First-principles data

orthorhombic Ba3Sr2Pd (Immm, orthorhombic); PBEsol; V/N: 49.1 Å3/atom
orthorhombic Ti5WRu6 (Immm, orthorhombic); PBEsol; V/N: 14.2 Å3/atom
monoclinic CaIn2Te3S (C2, monoclinic); PET-MAD-S 1.6+D3(BJ) (machine-learned potential); V/N: 31.1 Å3/atom
orthorhombic Cu3SbS4 (Pmn21, orthorhombic); PET-OMAD-S (machine-learned potential); V/N: 18.9 Å3/atom; vs experiment: Cu3SbS4 (I-42m): volume 19.55 Å³/atom (diffraction)
tetragonal MoPt4 (I4/m, tetragonal); r2SCAN; V/N: 15.2 Å3/atom
CaBi (P63/mmc); MACE-MPA-0 (machine-learned potential); V/N: 35.6 Å3/atom
rhombohedral Ta4GaTeSe3S4 (R3m, rhombohedral); r2SCAN; V/N: 22.1 Å3/atom
monoclinic Sc3IrRhCu (C2/m, monoclinic); PBEsol; V/N: 16.3 Å3/atom
FeCoNi3Pt3 (C2/m); GAM; V/N: 13.3 Å3/atom
orthorhombic Sr2BeP2 (Cmc21, orthorhombic); PBEsol; V/N: 23.8 Å3/atom
monoclinic MnAg4Au4Cu2 (Cm, monoclinic); PBEsol; V/N: 15.7 Å3/atom
orthorhombic RbBrF (Fmmm, orthorhombic); PBEsol; V/N: 26.2 Å3/atom
triclinic Pd7Cu4In (P-1, triclinic); PBEsol; V/N: 14.0 Å3/atom
monoclinic Ti2Ru3BiAs (Cm, monoclinic); r2SCAN; V/N: 16.5 Å3/atom
cubic CsInBr3 (Fm-3m, cubic); r2SCAN+rVV10; V/N: 36.9 Å3/atom
monoclinic Fe2RuNi2Cu (C2, monoclinic); PBEsol; V/N: 11.2 Å3/atom